Calculated properties

formula; symmetry; case; theory; volume [A^3/atom]; measured
Ga2O3; Pbcn; +1% biaxial strain in the (100) plane; PET-OMat-S+D3(BJ) (machine-learned potential); 10; unstrained Ga2O3 (C2/m): volume 10.44 Å³/atom (273 K, diffraction)
MgInZr8Cu2; I4/mmm; -; r2SCAN; 21; -